Computed values

Calculations on cubic strontium hafnium oxide (space group Pm-3m) with GGA-PBE yield a formation energy of -3.29 eV/atom. Experiment gives SrHfO3 (monoclinic) a formation enthalpy of -1827 kJ/mol. Calculations on monoclinic GaAl5P6 (gallium aluminum phosphide) (space group Cm) (biaxially strained by +1% in the (100) plane) with GGA-PBEsol yield a volume of 20.6 Å³/atom. Calculations on tetragonal Pb4SnS3Te2 (space group I4mm) (uniaxially strained by -2% along [110]) with LDA yield a mean transverse strain of 0.222 %. Calculations on orthorhombic Al5P4As (space group Imm2) (uniaxially strained by -1% along [100]) with HSE06@PBE yield a calculated smallest direct gap of 2.065 eV. Calculations on tetragonal Ba2NbZrO6 (barium niobium zirconium oxide) (space group P4/mmm) with MACE-MPA-0 (machine-learned potential) yield a volume of 14.9 Å³/atom. With r²SCAN, we obtain for trigonal Hf3TiAl2C2 (hafnium titanium aluminum carbide) (space group P3m1) a density of states within about 0.4 eV of the Fermi level of 0.309 states/eV per atom. With GGA-PBEsol, we obtain for tetragonal Pt-Zn-Ag compound Pt2ZnAg (space group P4/mmm) a bulk modulus of 197 GPa. Calculations on trigonal Ga4PAs3 (space group P3m1) (at a pressure of 1.5 GPa) with TASK yield an electron effective mass of 0.18 m_e. Experimentally, GaP0.25As0.75 (alloy, F-43m) has an electron mass of 0.15 m_e (5.7e+18 carriers per cm³, 300 K, n-type, reflectivity and Faraday rotation). Calculations on hexagonal Ca3ReH7 (calcium rhenium hydride) (space group P6_3/mmc) with GGA-PBEsol yield a formation energy of -0.52 eV/atom. Calculations on In4SbAs3 (space group P-43m) with PET-OMat-S+D3(BJ) (machine-learned potential) yield a volume of 30.2 Å³/atom. Calculations on cubic cupric selenide (space group F-43m) with AM05 yield a volume of 19.8 Å³/atom. When CuSe (P63/mmc) is measured, the volume is 19.31 Å³/atom (diffraction). Calculations on SiSe2 (space group P-3m1) with PBEsol+D3(BJ) (remark: doubtful: it includes the strain energy of another functional's geometry) yield an energy relative to the Ibam structure of -87.61 meV/atom. With rev-vdW-DF2, we obtain for orthorhombic WTi3Te8 (tungsten titanium telluride) (space group Imm2) a density of states within about 0.4 eV of the Fermi level of 0.710 states/eV per atom. Calculations on tetragonal RbWN2F (space group P4/mmm) with GGA-PBEsol yield a density of states within about 0.2 eV of the Fermi level of 0.331 states/eV per atom. Calculations on InGaScAs3 (space group I4mm) with rev-vdW-DF2 yield a density of states within about 0.2 eV of the Fermi level of 0.405 states/eV per atom. Calculations on orthorhombic AgSb2Au (space group Cmmm) (at a pressure of 1.5 GPa) with LDA yield a lattice constant a of 3.061 Å, a lattice constant b of 5.591 Å, a lattice constant c of 9.890 Å, a density of 10.76 g/cm³, a mean distance to the nearest neighbour of 2.901 Å and a shortest distance from Sb to its first shell of neighbours of 2.894 Å. With HSE06@PBE, we obtain for monoclinic Bi2IBr (space group Cm) (+1.5% [100]/[010] shear strain) a calculated band gap of 0.82 eV. When BiBr0.5I0.5 (alloy, C2/m) is measured, the band gap is 0.1 eV (77 K, laser ARPES on cleaved). With LDA, we obtain for trigonal W2SeTe3 (space group P3m1) (uniaxially strained by -1.5% along [1-100]) a calculated smallest direct gap of 0.945 eV. Calculations on monoclinic TiNbMo2N4 (titanium niobium molybdenum nitride) (space group Cm) (at a pressure of 4.5 GPa) with GGA-PBEsol yield a lattice constant a of 10.25 Å, a lattice constant b of 2.934 Å, a lattice constant c of 5.346 Å, a density of 8.237 g/cm³, a mean distance to the nearest neighbour of 2.075 Å and a shortest distance from N to its first shell of neighbours of 2.000 Å. Calculations on CuPt-ordered Ga2PAs (+1.5% axial strain along [11-20] at fixed cross-section) with GFN1-xTB (tight binding) (remark: without LO-TO splitting) yield a highest zone-center phonon of 299 cm-1. Calculations on InGa2AlO6 (space group R3) (-3% uniaxial strain along [11-20], other dimensions held) with MACE-MPA-0+D3(BJ) (machine-learned potential) yield an energy relative to the unstrained cell of 10.82 meV/atom and a uniaxial stress, positive in tension of -11.63 GPa. With vdW-DF-cx, we obtain for Mo6C5 (space group C2/m) a calculated band gap of 0.00 eV. Calculations on hexagonal K2CdZnSb2 (potassium cadmium zinc antimonide) (space group P-6m2) with PET-MAD-S 1.6 (machine-learned potential) yield a bulk modulus of 25 GPa. With LDA, we obtain for trigonal Sn2S2TeSe (space group P3m1) a density of states within about 0.4 eV of the Fermi level of 0.279 states/eV per atom.